{"formula": "NaBC", "sg": "P-6m2", "xc": "DFT-HSE06", "calculated minimum direct energy gap [eV]": 1.81}
{"formula": "tetragonal As₂K₂Ni", "sg": "No. 141", "xc": "DFT-PBE", "V/N [Å3/atom]": 27.7, "measured": "As2K2Ni (Cmcm): volume 26.32 Å³/atom (diffraction)"}